Calculated properties

Formula; Symmetry; System; Method; Result; experiment
zincblende lithium iodide; -; -; PBEsol; V/N 31.7 A^3/atom; LiI (Fm-3m): volume 27.00 Å³/atom (diffraction)
SnSi3C4; P-43m; at 8 GPa; PBEsol; "lattice parameter along the a axis 4.466 Å; D_calc 4.678 g cm⁻³; mean NN distance 1.914 Å; minimum first-shell distance around Si 1.890 Å; maximum first-shell bond length around silicon 1.890 Å; volumetric change -3.703 %"; -